Simulation summary

When Ag1 O7 V3 in C2, no. 5 is calculated with GGA-PBE, the maximum local moment m_max is 1.19 Bohr magnetons, the magnetic polarization J is 0.16 T, the abs((N_↑ − N_↓)/(N_↑ + N_↓)) at E_F is 100 % and the energy by which FM order is favored over the best competing order is 22 meV per magnetic atom.

We ran r²SCAN on F3 Nb2 O2 in C2/c, no. 15 (remark: the magnetic order is undecided) and found that its maximum local moment m_max is 0.21 Bohr magnetons, its magnetic polarization J is 0.00 T and its energy by which FM order is favored over the best competing order is -1 meV per magnetic atom.

We ran r²SCAN on B2 NiZn (remark: the magnetic order is undecided) and found that its maximum local moment m_max is 0.21 Bohr magnetons, its magnetic polarization J is 0.10 T, its abs((N_↑ − N_↓)/(N_↑ + N_↓)) at E_F is 11 % and its energy by which FM order is favored over the best competing order is 4 meV per magnetic atom.

When B1 Mn1 O3 in C2/c, no. 15 is calculated with PBE+U, the maximum local moment m_max is 3.48 Bohr magnetons, the magnetic polarization J is 0.98 T and the energy by which FM order is favored over the best competing order is 17 meV per magnetic atom.

When I1 La4 Te3 in C2/m, no. 12 is calculated with r²SCAN, the maximum local moment m_max is 0.22 Bohr magnetons, the magnetic polarization J is 0.00 T, the abs((N_↑ − N_↓)/(N_↑ + N_↓)) at E_F is 0.0 % and the energy by which FM order is favored over the best competing order is -3 meV per magnetic atom.

We ran r²SCAN on As4 Fe1 K2 Mn3 in P4_2/mcm, no. 132 and found that its maximum local moment m_max is 3.97 Bohr magnetons, its magnetic polarization J is 0.00 T and its abs((N_↑ − N_↓)/(N_↑ + N_↓)) at E_F is 11 %.

We ran r²SCAN on As1 Mn1 Ru1 in P-62m, no. 189 and found that its maximum local moment m_max is 3.90 Bohr magnetons, its abs((N_↑ − N_↓)/(N_↑ + N_↓)) at E_F is 50 % and its energy by which FM order is favored over the best competing order is 36.9 meV per magnetic atom.

We ran r2SCAN+U+rVV10 on Ca2 Cl6 Mo1 in Pmma, no. 51 and found that its maximum local moment m_max is 2.58 Bohr magnetons, its magnetic polarization J is 0.00 T and its energy by which FM order is favored over the best competing order is -267.7 meV per magnetic atom.

When Hg2Fe3O2F7 in C2/m is calculated with PBE+U, the maximum local moment m_max is 4.00 Bohr magnetons, the magnetic polarization J is 0.00 T and the energy by which FM order is favored over the best competing order is -158 meV per magnetic atom.

We ran r2SCAN+U+rVV10 on Cl6 Cs2 Mo1 Na1 in R3, no. 146 (remark: the magnetic order is undecided) and found that its maximum local moment m_max is 2.15 Bohr magnetons, its magnetic polarization J is 0.04 T and its energy by which FM order is favored over the best competing order is -40 meV per magnetic atom.

We ran r²SCAN on As1 P1 U1 in P4/nmm, no. 129 and found that its maximum local moment m_max is 1.71 Bohr magnetons, its magnetic polarization J is 0.00 T, its abs((N_↑ − N_↓)/(N_↑ + N_↓)) at E_F is 0.0 % and its energy by which FM order is favored over the best competing order is -39.4 meV per magnetic atom.

Experiment gives CuCr2S4 (Fd-3m) a saturation moment per atom of 0.71 μB (spinel). We ran r²SCAN on CuCr2S4 in Fd-3m and found that its maximum local moment m_max is 2.68 Bohr magnetons, its magnetic polarization J is 0.50 T, its abs((N_↑ − N_↓)/(N_↑ + N_↓)) at E_F is 61 % and its energy by which FM order is favored over the best competing order is 42 meV per magnetic atom.

When Fe2 Rb1 S2 Se1 in Cmcm, no. 63 is calculated with r²SCAN, the maximum local moment m_max is 3.12 Bohr magnetons, the magnetic polarization J is 0.00 T and the energy by which FM order is favored over the best competing order is -494 meV per magnetic atom.

We ran GGA-PBE on Ag1 F6 Pd1 in P-1, no. 2 and found that its maximum local moment m_max is 0.45 Bohr magnetons, its magnetic polarization J is 0.00 T and its energy by which FM order is favored over the best competing order is -1 meV per magnetic atom.

We ran r2SCAN+U on Cs3 Ni1 O6 in C2/c, no. 15 and found that its maximum local moment m_max is 0.81 Bohr magnetons, its magnetic polarization J is 0.00 T and its energy by which FM order is favored over the best competing order is -3 meV per magnetic atom.

When C2 Mn1 Na1 O6 in P-1, no. 2 is calculated with r2SCAN+U, the maximum local moment m_max is 3.43 Bohr magnetons, the magnetic polarization J is 0.00 T and the energy by which FM order is favored over the best competing order is -8 meV per magnetic atom.

When Al1 F6 Fe1 in Fm-3m, no. 225 is calculated with r2SCAN+U, the maximum local moment m_max is 4.14 Bohr magnetons, the magnetic polarization J is 0.00 T and the energy by which FM order is favored over the best competing order is -4 meV per magnetic atom.

We ran r²SCAN on KVTcO5 in C2/c and found that its maximum local moment m_max is 1.28 Bohr magnetons, its magnetic polarization J is 0.00 T and its energy by which FM order is favored over the best competing order is -265.4 meV per magnetic atom.

When Li2 Ni1 O4 Tc1 in P2/m, no. 10 is calculated with r2SCAN+U, the maximum local moment m_max is 1.67 Bohr magnetons, the magnetic polarization J is 0.00 T and the energy by which FM order is favored over the best competing order is -61 meV per magnetic atom.

Experiment gives Ca1 Ge1 Mn1 (P4/nmm) an ordered moment of 3.34 μB (powder, for Mn, neutron diffraction). When Ca1 Ge1 Mn1 in Amm2, no. 38 is calculated with r²SCAN, the maximum local moment m_max is 4.16 Bohr magnetons, the magnetic polarization J is 0.00 T and the energy by which FM order is favored over the best competing order is -224 meV per magnetic atom.

We ran r2SCAN+U+rVV10 on MnRuBr5 in C2 and found that its maximum local moment m_max is 4.45 Bohr magnetons, its magnetic polarization J is 0.00 T and its energy by which FM order is favored over the best competing order is -27 meV per magnetic atom.

We ran r²SCAN on Li1 Mg1 Mn2 S4 in Pmn2_1, no. 31 (remark: the magnetic order is undecided) and found that its maximum local moment m_max is 3.89 Bohr magnetons, its magnetic polarization J is 0.00 T, its abs((N_↑ − N_↓)/(N_↑ + N_↓)) at E_F is 0.0 % and its energy by which FM order is favored over the best competing order is -3.2 meV per magnetic atom.

As measured, V2O3 (C2/c) has an ordered moment of 1.2 μB (monoclinic, for V, low-temperature insulating phase). When V2O3 in C2/c is calculated with r²SCAN, the maximum local moment m_max is 1.37 Bohr magnetons, the magnetic polarization J is 0.00 T, the abs((N_↑ − N_↓)/(N_↑ + N_↓)) at E_F is 0.0 % and the energy by which FM order is favored over the best competing order is -23 meV per magnetic atom.

We ran r²SCAN on Cu1 F3 in Im-3, no. 204 and found that its maximum local moment m_max is 1.11 Bohr magnetons, its magnetic polarization J is 0.00 T and its energy by which FM order is favored over the best competing order is -226 meV per magnetic atom.